Mn3Pt (P63/mmc)
functional: r²SCAN
calculated band-gap energy: 0.00 eV
measured: Mn3Pt (cubic L1_2, Pm-3m): band gap = 0 eV (metallic, no gap)

HfZr2TiO8 (P2, No. 3), +2.25% shear deformation between [010] and [001]
functional: GW (G₀W₀@PBE)
calculated band-gap energy: 4.72 eV

KAs4O6Br (P6/mmm, No. 191), in the KAs4O6Cl lattice
functional: HSE06@PBE
calculated band-gap energy: 4.03 eV

Ag2ZnSiO4 (P-3m1)
functional: LDA
calculated band-gap energy: 0.00 eV

HfPtSi (F-43m, No. 216), in the TiPtSi lattice
functional: GW (G₀W₀@PBE)
calculated band-gap energy: 1.88 eV

ZrNbC2 (R-3m, No. 166), in the TiNbC2 lattice
functional: r2SCAN+rVV10
calculated band-gap energy: 0.00 eV

rock salt MgO, +1.5% [111] uniaxial strain
functional: B3LYP
calculated band-gap energy: 6.51 eV
measured: unstrained MgO (rock salt, Fm-3m): band gap = 7.83 eV

Bi3In2GaSe6Te3, two-dimensional (2D) nanosheet
functional: r2SCAN+D3(BJ)
calculated band-gap energy: 0.97 eV

IrAs (P63/mmc, No. 194)
functional: GGA-PBEsol
calculated band-gap energy: 0.00 eV

In3Al3P2As4 (Cm, No. 8), (010) biaxial strain, ε = +0.8%
functional: GGA-PBEsol
calculated band-gap energy: 0.74 eV

WS2, two-dimensional (2D) nanosheet, ε_biax = +3% in plane
functional: HSE
calculated band-gap energy: 1.87 eV

RbNaSe (F-43m, No. 216)
functional: GW (G₀W₀@LDA)
calculated band-gap energy: 3.08 eV

ZnSiN2 (P3m1), at 3 GPa
functional: LDA (VWN)
calculated band-gap energy: 0.80 eV

Al3P2As (P3m1, No. 156), (0001) biaxial strain, ε = -1.2%
functional: HSE06@PBE
calculated band-gap energy: 1.91 eV

cuprite Cu2O
functional: HSE03
calculated band-gap energy: 1.82 eV
measured: band gap = 2.12 eV (300 K)

Sr2HfZrO6 (Fm-3m)
functional: GGA-PBE
calculated band-gap energy: 3.53 eV

ReMoO6 (P4mm, No. 99)
functional: TPSS
calculated band-gap energy: 0.00 eV

ZnCdB4H16 (Cmm2, No. 35)
functional: r2SCAN+D3(BJ)
calculated band-gap energy: 4.36 eV

BaSrHgAs2 (P3m1, No. 156)
functional: r²SCAN
calculated band-gap energy: 0.00 eV

ordered Ge0.25Si0.75O2 (C2, No. 5), +2.4% equibiaxial strain in (001), other strain components zero
functional: HSE06@PBE
calculated band-gap energy: 6.75 eV

CsCl-type CsI (Pm-3m)
functional: GW (G₀W₀@PBE)
calculated band-gap energy: 5.71 eV
measured: band gap = 6.2 eV

Au2GaAlS4 (I-4, No. 82), at a pressure of 6 GPa
functional: HSE06@PBE
calculated band-gap energy: 1.47 eV

MnSb (Cmcm, No. 63)
functional: PW91
calculated band-gap energy: 0.00 eV

Pt3N (P6322, No. 182)
functional: HSE
calculated band-gap energy: 0.00 eV